Simulation summary

formula & space group & lab value & functional & remark & compression modulus [GPa] \\
\hline
InSc$_{2}$GaAl$_{2}$N$_{6}$ & Cm, No. 8 & - & PET-OMat-S+D3(BJ) (machine-learned potential) & - & 158 \\
Sc4Au4Sn3Ge & P-43m & - & PET-OMat-S (machine-learned potential) & - & 90 \\
Ti$_{3}$CN$_{2}$ & Immm, No. 71 & - & PET-OMAD-S (machine-learned potential) & - & 274 \\
Pt$_{2}$AuAg & C2/m, No. 12 & - & PET-OMAD-S (machine-learned potential) & - & 199 \\
FeCoNi & Imm2, No. 44 & FeCoNi (alloy, Fm-3m): bulk modulus 177 GPa (from single-crystal sound velocities) & MEAM (force field) & - & 200 \\
Cs$_{2}$PtI$_{6}$ & Fm$\bar{3}$m, No. 225 & - & PET-MAD-S 1.6 (machine-learned potential) & - & 9 \\
AlGa$_{3}$Te$_{2}$Se$_{2}$ & Cm, No. 8 & - & PET-OMat-S+D3(BJ) (machine-learned potential) & - & 30 \\
Y$_{2}$PtPdBi$_{2}$ & R3m, No. 160 & - & PBEsol & - & 95 \\
cubic AlN & F$\bar{4}$3m, No. 216 & AlN (P63mc): bulk modulus 201 GPa & PBEsol+D3 & - & 202 \\
AlB$_{3}$P$_{4}$ & P$\bar{4}$3m, No. 215 & - & LDA & - & 142 \\
TiBiFe2O6 & R3 & - & SevenNet-l3i5 (machine-learned potential) & not the ground state & 131 \\
In2SeS & P-3m1 & - & PBE+D3(BJ) & - & 28 \\
HfZrGe$_{2}$O$_{8}$ & I$\bar{4}$, No. 82 & - & SevenNet-l3i5 (machine-learned potential) & - & 212 \\
Cu$_{2}$AlInSe$_{4}$ & I$\bar{4}$, No. 82 & - & LDA & - & 73 \\
MnFeS2O8 & C2/m & - & MACE-MPA-0 (machine-learned potential) & - & 57 \\
Mg$_{2}$HfSnO$_{6}$ & R3, No. 146 & - & PBEsol & - & 170 \\
IrRhO$_{4}$ & Cmmm, No. 65 & - & MACE-MPA-0 (machine-learned potential) & - & 219 \\
Ca$_{2}$TiRuO$_{6}$ & P4/mmm, No. 123 & - & LDA & - & 215 \\
Ba$_{2}$SrPbO & P4/mmm, No. 123 & - & PBE & - & 37 \\
Cs5Sr2Sb3 & I4/mmm & - & PET-OMat-S+D3(BJ) (machine-learned potential) & - & 16 \\
TiNbP$_{2}$ & Imm2, No. 44 & - & PBE & - & 160 \\
B1 NaF & - & bulk modulus 46.5 GPa (rocksalt, 293 K) & PET-MAD-S 1.6 (machine-learned potential) & - & 54 \\
ordered RuGe$_{0.5}$Si$_{0.5}$ & P2$_{1}$, No. 4 & - & PET-OMAD-S (machine-learned potential) & - & 184 \\
CoNiRuSi$_{6}$ & Imm2, No. 44 & - & PET-OMat-S (machine-learned potential) & - & 163 \\
Mg$_{3}$Al$_{3}$Cd & Cm, No. 8 & - & PET-OMat-S (machine-learned potential) & - & 47 \\
ordered Mg$_{0.5}$Hg$_{0.5}$S & R3m, No. 160 & - & PBE & - & 53 \\
body-centered cubic Ta & - & bulk modulus 196.3 GPa (bcc, polycrystal, 298 K) & PET-MAD-S 1.6 (machine-learned potential) & - & 136 \\
Cu3TaSeS3 & R3m & - & PBE & - & 38 \\
In$_{2}$CTe & R3m, No. 160 & - & PET-OMAD-S+D3(BJ) (machine-learned potential) & - & 62 \\
Cd$_{5}$S$_{2}$SeTe$_{2}$ & R3m, No. 160 & - & Stillinger-Weber (force field) & - & 49 \\
NaLi5CdBr8 & Immm & - & PBEsol & - & 24 \\
WMoGeSi$_{3}$ & Amm2, No. 38 & - & PBEsol & - & 216 \\